Calculated properties

Task: estimate the PBE+D3(BJ) result for SbScSe$_{2}$Te in R3m, #160.
Answer: hole effective mass (harmonic mean over directions) 0.528 m₀

Task: estimate the GGA-PBEsol result for SiWO$_{5}$ in Pm, #6 (+1.5% (001) biaxial strain).
Answer: calculated bandgap 2.48 eV

Q: What does GFN1-xTB (tight binding) give for SnW$_{2}$MoS$_{8}$ in P3m1, #156 (under uniaxial strain of -3% in the [11$\bar{2}$0] direction, other dimensions fixed) (remark: doubtful: it relaxed to a cell whose proportions differ from the given one's by over 8%)?
A: The calculated lowest direct band-gap energy E$_{dir}$ is 0.936 eV.

Task: estimate the MACE-MPA-0 (machine-learned potential) result for Fe2CoNi2 in R-3m.
Answer: single-crystal elastic constant C44 65.75 GPa, Poisson's ratio from the Hill-averaged bulk and shear moduli 0.318, longitudinal wave speed c$_{L}$ in a polycrystal 5.791 km s⁻¹, transverse acoustic velocity v$_{T}$ in polycrystalline form 2.992 km s⁻¹ and θ$_{D}$ from elastic constants 442.7 K

Q: What does GW (G0W0@LDA) give for wurtzite GaAs in P63mc?
A: The calculated lowest direct band-gap energy E$_{dir}$ is 0.948 eV.
In experiments on GaAs (cubic, F-43m), the band gap is 1.4 eV (298 K).

Q: What does GGA-PBE give for rock-salt InN in Fm-3m?
A: The density of states within about 0.4 eV of the Fermi energy is 0.028 states/eV per atom.

Q: What does GGA-PBEsol give for Zr$_{4}$WC$_{5}$ in R$\bar{3}$m, #166 (uniaxial [0001] strain of +2.4%)?
A: The strain averaged over the two transverse directions is -0.584 %.

Task: estimate the GGA-PBEsol result for SrLa$_{2}$Sn$_{3}$O$_{9}$ in P$\bar{3}$m1, #164 (under 5 GPa).
Answer: lattice constant a 5.797 Å, lattice constant c 7.109 Å, volumetric mass density 6.947 g cm⁻³, average nearest-neighbour interatomic distance 2.184 Å, shortest O–neighbor distance in the first coordination shell 2.023 Å and first-shell O bond distance (max.) 2.075 Å

Q: What does r²SCAN give for β′-AgMg (remark: doubtful)?
A: The mean atomic volume is 17.9 Å3/atom.
In the lab, AgMg (Pm-3m) shows a volume of 17.64 Å³/atom (diffraction).

Q: What does r2SCAN+rVV10 give for Hf$_{4}$S$_{7}$Se in P3m1, #156?
A: The m$_{e}$* is 0.57 m₀.

Task: estimate the GGA-PBEsol result for IrCo2Pt in C2/m (-1% biaxial strain in the (001) plane).
Answer: net magnetic moment μ 0.96 Bohr magnetons per atom

Q: What does GFN1-xTB (tight binding) give for PbSi$_{4}$C$_{5}$ in P3m1, #156?
A: The calculated bandgap is 1.39 eV.